Computed values

| crystal | space group | system | experiment | method | result |
|---|---|---|---|---|---|
| zinc-blende gallium phosphide | F4̄3m, no. 216 | (110) facet | ionisation energy 6.01 eV ((110) face) | r2SCAN meta-GGA | ionization energy 5.54 eV |
| SnZrSe₄ | P2/m, no. 10 | - | - | rev-vdW-DF2 | volume 25.9 Å³ per atom |